DFT results

Task: estimate the HSE06 hybrid DFT result for the (11-20) surface of RbSnInCl6 (space group P312) (7.0 Å film).
Answer: theoretical smallest direct gap 4.601 eV

Task: estimate the HSE06 hybrid DFT result for the (110) facet of tetragonal RbKCdO2 (space group I4mm) (film thickness 11.3 Å).
Answer: theoretical smallest direct gap 3.020 eV

Task: estimate the r2SCAN+D3(BJ) result for the (100) surface of AgCuIn2Se4 (space group I-42m) (14.8 Å film).
Answer: theoretical smallest direct gap 0.417 eV
When AgCuIn2Se4 (alloy, I-42d) is measured, the band gap is 1.09 eV (film, 300 K, optical transmission).

Q: What does HSE06 hybrid DFT give for the (001) surface of Mg3WO6 (space group P21/c) (11.3 Å film)?
A: The theoretical smallest direct gap is 4.635 eV.

Task: estimate the optB88-vdW result for an isolated sheet of monoclinic ordered Hf0.8Zr0.2S0.8Se1.2 (space group Cm) (1L nanosheet).
Answer: theoretical smallest direct gap 0.800 eV

Task: estimate the HSE06+D3(BJ) result for an isolated sheet of orthorhombic TiGeTe4 (space group Cmc21) (1L nanosheet).
Answer: theoretical smallest direct gap 1.052 eV and hole mass (harmonic mean over directions) 0.216 m_e

Task: estimate the GLLB-SC result for an isolated sheet of monoclinic ordered WS1.5Se0.5 (space group P21/m) (2 ML).
Answer: theoretical smallest direct gap 2.202 eV

Task: estimate the TASK result for the (010) surface of GeSiO4 (space group Cmmm) (15.3 Å film).
Answer: theoretical smallest direct gap 4.082 eV

Q: What does HSE06 hybrid DFT give for a (100)-oriented film of RbIn4I5 (approx. thickness: 11 Å, orientation: {310} (parent cubic basis), substitution: Tl for outermost In)?
A: The theoretical smallest direct gap is 2.513 eV.

Task: estimate the HSE06+D3 result for an isolated sheet of triclinic ScSe2 (space group P-1) (2 ML).
Answer: theoretical smallest direct gap 2.677 eV and hole mass (harmonic mean over directions) 1.293 m_e

Q: What does HSE06 hybrid DFT give for the (110) facet of tetragonal Ca4PbTe5 (space group I4/mmm) (film thickness 9.5 Å)?
A: The theoretical smallest direct gap is 1.748 eV.

Q: What does HSE06 hybrid DFT give for rhombohedral CsLiTlBi (space group R3m)?
A: The theoretical smallest direct gap is 1.070 eV and the hole mass (harmonic mean over directions) is 0.351 m_e.

Task: estimate the HSE06 hybrid DFT result for the (110) facet of orthorhombic GaAl2P3 (space group Cmc21) (film thickness 7.6 Å).
Answer: theoretical smallest direct gap 2.675 eV

Task: estimate the HSE06 hybrid DFT result for the (001) facet of monoclinic LuNbO4 (space group C2/m) (film thickness 20.2 Å).
Answer: theoretical smallest direct gap 5.075 eV

Task: estimate the SCAN result for a sheet of SbSeCl (space group P63mc) (3 layers) (remark: doubtful: the gap is so narrow that the bands may be crossed or inverted).
Answer: theoretical smallest direct gap 0.403 eV

Q: What does optB86b-vdW give for monoclinic Mo3S5Te (space group Cm)?
A: The theoretical smallest direct gap is 1.556 eV.